WHfS2Te2 in P-6m2 was studied in PBE+D3(BJ), where its average DOS within approximately ±0.4 eV of the Fermi level equals 0.497 states/eV per atom.
Within MACE-MPA-0 (machine-learned potential), a vanadium substitutional on tantalum in TiTaNbC3 in P3m1, #156 (1 in 4) is found to have a ΔE_sub of 0.40 eV.
Within DFT-PBE, a titanium substitutional on aluminum (site 1 of 2) in InGaAl2Se6 in P1, #1 (25% Ti) is found to have a net spin magnetisation per cell of 1 μB and a maximum local spin moment of 0.815 μB.
HfTa2Nb3N6 in Cm, #8 was studied in DFT-PBE, where its average DOS within approximately ±0.4 eV of the Fermi level equals 0.310 states/eV per atom.
Within DFT-PBE, the (010) surface of Mo2GeSi3 in Amm2 (9.1 Å film) is found to have an average DOS within approximately ±0.2 eV of the Fermi level of 0.470 states/eV per atom.
A neutral tin-on-germanium antisite (site 3 of 9) in SnGe9 in R3m, #160 (30-atom cell, Sn-rich) was studied in DFT-PBEsol, where its defect formation enthalpy ΔHf equals 0.18 eV.
Ba3CaTi4O12 in Im-3m, #229 was studied in PBEsol+U (remark: doubtful: it includes the strain energy of another functional's geometry), where its mixing enthalpy with respect to Pm-3m BaTiO3 and Pm-3m CaTiO3 equals 7.170 meV/atom.
An antimony substitutional on silicon (next to 3 Ge and 1 Si) in Ge2Si3 in P-1, #2 (1 in 18) was studied in PET-MAD-S 1.6 (machine-learned potential), where its ΔE_sub equals 0.73 eV.
Within DFT-PBE, the (100) face of LiSc2Ga2 in P4/mbm, #127 (13.7 Å film) is found to have a surface energy of 1.36 J/m2.
Within DFT-PBEsol, ScInN2 in C2/m, #12 is found to have a lattice parameter along the a axis of 10.68 angstrom, a lattice constant b of 3.231 angstrom, a unit-cell parameter c of 9.109 angstrom, a crystal density of 6.593 g/cm³, a mean nearest-neighbor separation of 2.239 angstrom and a cell angle beta (conventional cell) of 115.5 °.
Pd7PtGe4Si4 in Pm was studied in PET-OMat-S (machine-learned potential), where its formation energy per atom equals -0.50 eV/atom.
Within DFT-PBEsol, a boron substitutional on carbon (site 1 of 2) in HfMoC in P31m, #157 (1 in 9) is found to have a lattice parameter along the a axis of 5.400 angstrom, a unit-cell parameter c of 4.929 angstrom, an average nearest-neighbor distance at the 6-coordinate dopant site of 2.228 angstrom and a change in cell volume per atom of 0.772 %.
Within PBE+D3(BJ), an antimony substitutional on selenium in Hf3S4Se2 in P-3m1, #164 (1 in 8) (remark: doubtful: the moment doesn't fit the electron count, so bands are partly filled on this k-mesh) is found to have a net spin magnetisation per cell of 0.557 μB and a maximum local spin moment of 0.114 μB.
Zr2CN in P4/mmm, #123 was studied in DFT-PBEsol, where its DOS(EF) equals 0.246 states/eV per atom and its ⟨vF⟩ equals 8.092 10⁵ m/s.
Within DFT-HSE06, a silicon substitutional on nitrogen (site 6 of 6) in InAl5N6 in P3m1, #156 (1 in 24) is found to have a theoretical widest DOS gap near the Fermi level EF of 0.490 eV and a theoretical occupied-unoccupied gap of 0.000 eV.
A neutral tellurium vacancy defect (site 3 of 7) in GeBi3SbTe7 in P3m1, #156 (36-atom cell) was studied in r2SCAN+rVV10, where its mean outward relaxation of the nearest neighbours around the defect equals -0.156 angstrom and its greatest distance moved by any host atom equals 0.331 angstrom.
In the lab, PtSb2 (Pa-3) shows a density of 10.91 g/cm³ (geversite, pyrite type) and a = 6.43 Å (powder X-ray diffraction with silicon standard). pyrite-type PtSb2 in Pa-3, #205 was studied in DFT-r2SCAN, where its crystal density equals 10.59 g/cm³, its mean nearest-neighbor separation equals 2.697 angstrom, its lattice parameter along the a axis equals 6.504 angstrom and its mean bond length at the Sb site for 4-fold coordination equals 2.725 angstrom.
A bismuth substitutional on lead in PbSnSe2 in R-3m, #166 (1 in 7) was studied in DFT-PBE, where its theoretical occupied-unoccupied gap equals 0.000 eV.
A neutral silicon vacancy defect in SrCaSi in Pnma, #62 (24-atom cell) was studied in DFT-PBEsol, where its mean outward relaxation of the nearest neighbours around the defect equals 0.057 angstrom and its greatest distance moved by any host atom equals 0.165 angstrom.
Within DFT-PBEsol, NaLi5S6 in Amm2, #38 is found to have a crystal density of 1.987 g/cm³, a mean nearest-neighbor separation of 2.374 angstrom, a lattice parameter along the a axis of 4.984 angstrom, a lattice constant b of 12.02 angstrom, a unit-cell parameter c of 6.979 angstrom and a mean bond length at the Na site for 6-fold coordination of 2.717 angstrom.
Within HSE06@PBE, the (100) face of LaSi2NbO8 in I-4m2, #119 (6.9 Å film) is found to have an ionization energy of 8.36 eV.
Within optB88-vdW, a bromine substitutional on tellurium in Bi2TeI in R-3m, #166 (25% Br) is found to have a theoretical occupied-unoccupied gap of 0.000 eV.
A neutral Cu-on-Ge antisite in stannite Cu2CdGeSe4 in I-42m (32-atom cell, from the pure elements) was studied in PET-OMat-S (machine-learned potential), where its defect formation enthalpy ΔHf equals 0.97 eV.
VW2Ta3C6 in P-6, #174 was studied in DFT-PBEsol, where its theoretical band gap equals 0.00 eV.
A sheet of BiSbSTe2 in R3m (3 layers) was studied in DFT (LDA), where its theoretical band gap equals 0.00 eV.
Within DFT-PBEsol, a niobium substitutional on molybdenum in molybdenite (MoS2) in P63/mmc, #194 (1 in 8) (remark: doubtful: it includes the strain energy of another functional's geometry) is found to have a ΔE_sub of -0.48 eV.
Within rev-vdW-DF2, an isolated sheet of GeBiSbTe4 in Pm, #6 (1 layer) is found to have a mean nearest-neighbor separation of 2.991 angstrom, a thickness between the outermost atoms of 11.29 angstrom, a lattice parameter along the a axis of 4.272 angstrom and a lattice constant b of 7.407 angstrom.
A neutral aluminum vacancy defect in NiCuAl2 in P4/mmm, #123 (32-atom cell, from the pure elements) was studied in AM05 (remark: doubtful: it includes the strain energy of another functional's geometry), where its defect formation enthalpy ΔHf equals 2.32 eV.
A lead substitutional on indium in CuPt-ordered InGaSb2 (1 in 7) was studied in DFT (LDA) (remark: doubtful: it includes the strain energy of another functional's geometry), where its ΔE_sub equals 0.79 eV.
The (100) face of LiAuO in I4/mmm, #139 (4.6 Å film) was studied in PBE+D3(BJ)+SOC (remark: doubtful: it includes the strain energy of another functional's geometry), where its surface energy equals 1.82 J/m2.
The (11-20) face of GaAlPSb in R3m, #160 (8.3 Å film) was studied in DFT (LDA) (remark: doubtful: it includes the strain energy of another functional's geometry), where its surface energy equals 0.75 J/m2.
Within PET-OMAD-S (machine-learned potential), HfMoN2 in P-6m2 is found to have an elastic stiffness coefficient c44 of 131.5 GPa, a ν (Hill average) of 0.308, a longitudinal wave velocity of the polycrystalline aggregate of 6.153 km/s, a transverse sound velocity vt of the polycrystalline aggregate of 3.239 km/s and a Debye temperature (elastic) of 492.0 K.